Simulation summary

Q: What does PET-OMat-S (machine-learned potential) give for trigonal Zn4S2SeTe in P3m1 (+4.5% [0001] uniaxial strain)?
A: The average volume per atom is 23.9 Å^3/atom.

Task: estimate the GGA-PBEsol result for CdHg2ZnS4 in Amm2 (+4.5% biaxial strain in the (100) plane).
Answer: average volume per atom 24.8 Å^3/atom

Q: What does LDA give for delta-WN?
A: The average volume per atom is 10.0 Å^3/atom.
Experimentally, WN (P-6m2) has a volume of 10.23 Å³/atom (diffraction).

Task: estimate the GFN1-xTB (tight binding) result for 1T-PtS2 in P-3m1.
Answer: average volume per atom 16.1 Å^3/atom
In the lab, it shows a volume of 18.26 Å³/atom (diffraction).